Compound	Space group	Functional	Incompressibility [GPa]	lab value
tetragonal La3PtTe2	I4/mmm, tetragonal	GGA-PBEsol	63	-
monoclinic BiSb3Se6	P2_1/m, monoclinic	MACE-MPA-0 (machine-learned potential)	17	-
orthorhombic HfNb2IrO8	Cmmm, orthorhombic	MACE-MPA-0 (machine-learned potential)	234	-
tetragonal NiAl5	P4/mmm, tetragonal	MACE-MPA-0 (machine-learned potential)	100	-
trigonal CdZn7S6Te2	P3m1, trigonal	SevenNet-0+D3(BJ) (machine-learned potential)	66	-
monoclinic RuRh2Co2Al5	Cm, monoclinic	GGA-PBEsol	207	-
rhombohedral Cs3KNa2P3H3	R3, rhombohedral	GGA-PBEsol	14	-
monoclinic Ru3Co5Ni2	Cm, monoclinic	MACE-MPA-0 (machine-learned potential)	224	-
calcium titanate-type MgAl2O4	-	r²SCAN	221	bulk modulus 219 GPa (powder, synchrotron X-ray diffraction in a diamond anvil cell)
orthorhombic HgHfTiAg	Cmm2, orthorhombic	GGA-PBEsol	119	-
tetragonal Mg2Cd2Hg4Te7Se	I4mm, tetragonal	PET-OMat-S (machine-learned potential)	42	-
Fe6Al2GaB6	C2/m	MACE-MPA-0 (machine-learned potential)	207	-
tetragonal Hf2RuZn	P4/mmm, tetragonal	GGA-PBEsol	160	-
hexagonal CaLa2Ag6	P6/mmm, hexagonal	PET-OMat-S (machine-learned potential)	47	-
tetragonal CaSnSe2	P4/mmm, tetragonal	PBEsol+D3(BJ)	59	-
monoclinic Cu2GaBSeS3	Cc, monoclinic	PET-MAD-S 1.6 (machine-learned potential)	83	-
orthorhombic ordered Mo0.25W0.75Pt2	Immm, orthorhombic	PET-OMat-S (machine-learned potential)	279	-
cubic Ba2Sr6Au	Fm-3m, cubic	PET-OMat-S (machine-learned potential)	12	-
monoclinic CdHgZn2Se4	Pm, monoclinic	PET-MAD-S 1.6 (machine-learned potential)	52	-
monoclinic Zn2Ga2Al3	C2/m, monoclinic	MACE-MPA-0 (machine-learned potential)	66	-
orthorhombic Nb6WIr	Amm2, orthorhombic	GGA-PBEsol	226	-
hexagonal ZrNbRuC	P-6m2, hexagonal	MACE-MPA-0 (machine-learned potential)	198	-
SrMoF6	I4/m	SevenNet-0 (machine-learned potential)	29	-
SrIr2SnSb	P4/nmm	PET-OMAD-S (machine-learned potential)	115	-